Compound, Symmetry, System, Method, Remark, Result, experimental value
W3CsO9, P6/mmm, uniaxial strain ∥ [0001]: +0.5%, DFT-PBEsol, -, lattice constant a 7.421 Å; lattice constant c 3.846 Å; density 7.501 g/cm³; mean distance to the nearest neighbour 2.028 Å; shortest distance from Cs to its first shell of neighbours 3.334 Å; longest distance from Cs to its first shell of neighbours 4.179 Å, -
Zn2SeTe, R3m, uniaxial strain ∥ [0001]: +2%, DFT-r2SCAN, -, lattice constant a 4.150 Å; lattice constant c 20.80 Å; density 5.415 g/cm³; mean distance to the nearest neighbour 2.516 Å; shortest distance from Se to its first shell of neighbours 2.472 Å; longest distance from Se to its first shell of neighbours 2.522 Å, -
TaWS4, P21/m, at 6 GPa, PBE+D3(BJ), -, lattice constant a 5.619 Å; lattice constant b 3.204 Å; lattice constant c 11.36 Å; density 8.102 g/cm³; mean distance to the nearest neighbour 2.416 Å; mean distance from the Ta site to its 8 nearest neighbours 2.630 Å, -
ZrHf4N5, R-3m, (0001) plane strained biaxially by -1%, DFT-PBEsol, -, lattice constant a 3.152 Å; lattice constant c 39.37 Å; density 12.87 g/cm³; mean distance to the nearest neighbour 2.232 Å; shortest distance from N to its first shell of neighbours 2.209 Å; longest distance from N to its first shell of neighbours 2.285 Å, -
NbTa3S8, Imm2, -, PBE+D3(BJ), -, lattice constant a 3.297 Å; lattice constant b 23.37 Å; lattice constant c 5.723 Å; density 6.722 g/cm³; mean distance to the nearest neighbour 2.462 Å, -
Ti3ZrO8, P1, (001) plane strained biaxially by -0.5%, DFT-PBE, -, lattice constant a 3.862 Å; lattice constant b 5.649 Å; lattice constant c 7.742 Å; density 4.049 g/cm³; mean distance to the nearest neighbour 1.932 Å; shortest distance from O to its first shell of neighbours 1.887 Å, -
FeLiPO4, Pnma, (001) plane strained biaxially by -2%, DFT-PBEsol, not the ground state, lattice constant a 10.03 Å; lattice constant b 5.845 Å; lattice constant c 4.745 Å; density 3.768 g/cm³; mean distance to the nearest neighbour 1.687 Å; shortest distance from P to its first shell of neighbours 1.531 Å, "FeLiPO4 (olivine (triphylite), Pnma): a = 10.343, b = 6.018, c = 4.701 Å (300 K, Pnma setting, powder XRD, on the paper's own axes); unstrained FeLiPO4 (olivine, Pnma): density = 3.6 g/cm³ (theoretical density)"
LaMg7, P4/mmm, (001) plane strained biaxially by +2%, DFT-PBEsol, -, lattice constant a 5.069 Å; lattice constant c 7.790 Å; density 2.564 g/cm³; mean distance to the nearest neighbour 3.152 Å; shortest distance from La to its first shell of neighbours 3.291 Å; longest distance from La to its first shell of neighbours 3.584 Å, -
SnTi2Pb3O9, P4mm, (001) plane strained biaxially by -1.5%, DFT-PBEsol, -, lattice constant a 3.883 Å; lattice constant c 13.08 Å; density 8.252 g/cm³; mean distance to the nearest neighbour 2.031 Å; shortest distance from Sn to its first shell of neighbours 1.968 Å; longest distance from Sn to its first shell of neighbours 2.033 Å, -
InS, C2/m, (010) plane strained biaxially by +2%, PBE+D3(BJ), -, lattice constant a 11.90 Å; lattice constant b 3.920 Å; lattice constant c 4.328 Å; density 5.172 g/cm³; mean distance to the nearest neighbour 2.580 Å; shortest distance from In to its first shell of neighbours 2.580 Å, unstrained InS (Pnnm): density = 5.18 g/cm³
SnHfSr2O6, I4/m, at 6 GPa, DFT-r2SCAN, -, lattice constant a 5.645 Å; lattice constant c 8.163 Å; density 7.257 g/cm³; mean distance to the nearest neighbour 2.146 Å; mean distance from the Hf site to its 6 nearest neighbours 2.042 Å, -
GeBi2S2Te2, R3m, -, rev-vdW-DF2, -, lattice constant a 4.129 Å; lattice constant c 39.12 Å; density 6.985 g/cm³; mean distance to the nearest neighbour 2.855 Å, -
Mn5Fe5B4Si2, Cm, -2% biaxial strain in the (001) plane, DFT-PBEsol, -, lattice constant a 7.606 Å; lattice constant b 9.919 Å; lattice constant c 5.473 Å; density 7.310 g/cm³; mean distance to the nearest neighbour 2.077 Å; shortest distance from Fe to its first shell of neighbours 2.084 Å, -
trirutile Ta2FeO6, -, NSP calculation, DFT-r2SCAN, -, lattice constant a 4.730 Å; lattice constant c 8.861 Å; density 8.607 g/cm³; mean distance to the nearest neighbour 1.980 Å, "Ta2FeO6 (tapiolite, P42/mnm): density = 7.9 g/cm³; Ta2FeO6 (P42/mnm): a = 4.749, c = 9.192 Å (diffraction)"
Co9NbTa2, P4/mmm, -, DFT-PBE, -, lattice constant a 3.638 Å; lattice constant c 10.91 Å; density 11.32 g/cm³; mean distance to the nearest neighbour 2.571 Å; shortest distance from Nb to its first shell of neighbours 2.569 Å; longest distance from Nb to its first shell of neighbours 2.573 Å, -
K2SeBr6, Fm-3m, uniaxial strain ∥ [111]: +1%, DFT-r2SCAN, -, lattice constant a 10.51 Å; density 3.643 g/cm³; mean distance to the nearest neighbour 2.829 Å; shortest distance from Br to its first shell of neighbours 2.579 Å; longest distance from Br to its first shell of neighbours 2.579 Å; mean transverse strain -0.247 %, "unstrained K2SeBr6 (K2PtCl6 type, Fm-3m): a = 10.36 Å"
EuClBr, Pnma, -, PBE+U, -, lattice constant a 7.918 Å; lattice constant b 4.614 Å; lattice constant c 9.169 Å, -
GaAl3H12, R-3m, -, DFT-r2SCAN, -, lattice constant a 6.378 Å; lattice constant c 15.72 Å; density 1.464 g/cm³; mean distance to the nearest neighbour 1.713 Å, -
SnCd2Li4GeS8, Pm, at 1 GPa, DFT-r2SCAN, -, lattice constant a 6.420 Å; lattice constant b 7.845 Å; lattice constant c 6.850 Å; density 3.371 g/cm³; mean distance to the nearest neighbour 2.351 Å; shortest distance from Ge to its first shell of neighbours 2.214 Å, -
alpha-V2Pb3O8, -, -, DFT-r2SCAN, -, lattice constant a 9.414 Å; lattice constant b 6.279 Å; lattice constant c 7.484 Å; density 7.136 g/cm³; mean distance to the nearest neighbour 1.878 Å; β of the conventional cell 116.4 °, "a = 9.348 Å (diffraction, on the paper's own axes)"
TiHf3O8, P-4m2, -, DFT-PBE, -, lattice constant a 3.548 Å; lattice constant c 10.49 Å; density 8.944 g/cm³; mean distance to the nearest neighbour 2.021 Å, -
Ti3HfN2, Amm2, (010) plane strained biaxially by -0.5%, DFT-PBEsol, -, lattice constant a 3.050 Å; lattice constant b 6.968 Å; lattice constant c 7.174 Å; density 7.626 g/cm³; mean distance to the nearest neighbour 2.081 Å; shortest distance from N to its first shell of neighbours 2.058 Å, -
Hf2ZrS6, C2/m, -4.5% biaxial strain in the (001) plane, PBE+D3(BJ), -, lattice constant a 12.51 Å; lattice constant b 3.453 Å; lattice constant c 8.789 Å; density 5.786 g/cm³; mean distance to the nearest neighbour 2.512 Å; shortest distance from S to its first shell of neighbours 2.507 Å, -
ZnMgO2, C2/m, -, DFT-PBE, -, lattice constant a 13.22 Å; lattice constant b 3.043 Å; lattice constant c 6.065 Å; density 5.106 g/cm³; mean distance to the nearest neighbour 2.129 Å; β of the conventional cell 103.3 °, -